We ran PBEsol on B35 FeGe ([11-20] axis strained uniaxially by +0.8%) and found that its computed band gap is 0.00 eV. As measured, unstrained FeGe (hexagonal kagome (CoSn type), P6/mmm) has a band gap of 0 eV (metallic, no gap).

We ran r2SCAN on orthorhombic PdSn ([010] axis strained uniaxially by -0.8%) and found that its computed band gap is 0.00 eV. When unstrained PdSn (B31, Pnma) is measured, the band gap is 0 eV (a metal, no gap).